At the PBE level, monoclinic AuCuSn2 (space group #12) (-3% uniaxial deformation along [001], cell otherwise fixed) shows a N(E) within ~0.4 eV of EF of 0.364 states/eV per atom and an axial stress under uniaxial loading (tensile positive) of -4.919 GPa.

At the PBE level, B20 nickel monosilicide shows a V/N of 11.5 Å^3/atom. Measurements on NiSi (Pnma) find a volume of 12.09 Å³/atom (diffraction).

At the r2SCAN level, monoclinic ScBiO3 (space group #9) ((100) plane strained biaxially by -3.6%) (remark: doubtful) shows a strain energy per atom of 24.94 meV/atom and an average of the two in-plane principal stresses (tension taken as positive) of -8.101 GPa.

At the PET-OMAD-S (machine-learned potential) level, monoclinic ZrSn2PtTe8 (space group #12) shows a G_VRH of 12.24 GPa, a Hill-averaged Young's modulus of 32.12 GPa, a Hill-averaged Poisson ratio of 0.312, an isotropic aggregate VP of 2.501 km/s, a transverse sound velocity vt of the polycrystalline aggregate of 1.307 km/s and a Debye temperature ΘD from the average sound velocity of 140.4 K.

According to PBE+D3(BJ), hexagonal TaMo2ReS8 (space group #187) has a N(E) within ~0.4 eV of EF of 0.392 states/eV per atom.

At the r2SCAN level, monoclinic Cd2Sn2GeO8 (space group #12) shows a formation energy of -1.57 eV per atom.

At the RPBE level, rutile germanium dioxide (space group #136) ((001) plane strained biaxially by -2%) shows a V/N of 10.0 Å^3/atom. In the lab, unstrained GeO2 (P42/mnm) shows a volume of 9.21 Å³/atom (diffraction).

At the EAM (force field) level, NiAl (space group R-3m) (remark: doubtful: it relaxed to a cell whose proportions differ from the given one's by over 8%) shows a V/N of 13.7 Å^3/atom. In the lab, NiAl (Pm-3m) shows a volume of 11.96 Å³/atom (diffraction).

At the revPBE level, monoclinic MoCrSi2 (space group #4) ((001) plane strained biaxially by -1.6%) (remark: doubtful) shows a net magnetic moment μ of 0.12 μB/atom.

At the PBE+D3(BJ) level, monoclinic ordered W0.75Mo0.25STe (space group #6) shows a V/N of 21.3 Å^3/atom.

According to PBEsol, monoclinic PdNi5Al6 (space group #12) has an a-axis length of 8.214 Å, a unit-cell parameter b of 5.781 Å, a lattice constant c of 6.471 Å, a mass density of 6.394 g/cc, an average nearest-neighbor distance of 2.481 Å and a conventional unit cell angle β of 108.3 degrees.

At the SevenNet-l3i5 (machine-learned potential) level, orthorhombic ordered Sr0.5Ca0.5RuO3 (space group #44) (uniaxially strained by -0.75% along [100]) shows a V/N of 12.2 Å^3/atom.